Calculated properties

We ran HSE06+D3(BJ) on příbramite (CuSbSe₂) (-3% biaxial strain in the (010) plane, other dimensions held) and found that its calculated energy gap is 1.24 eV. In experiments on unstrained CuSbSe2 (Pnma), the band gap is 1.09 eV.
When double perovskite Ba₂YNbO₆ (+1.5% biaxial strain in the (001) plane) is calculated with GW (G₀W₀@PBE), the calculated energy gap is 4.38 eV. As measured, unstrained Ba2YNbO6 (Fm-3m) has a band gap of 3.8 eV (powder, diffuse reflectance).
We ran HSEsol on trigonal GaScBN₃ [P3m1, no. 156] (on the lattice of GaAlBN3) and found that its calculated energy gap is 3.86 eV.
When trigonal Tl₂TiF₆ [P-3m1, no. 164] is calculated with HSEsol, the calculated energy gap is 5.32 eV.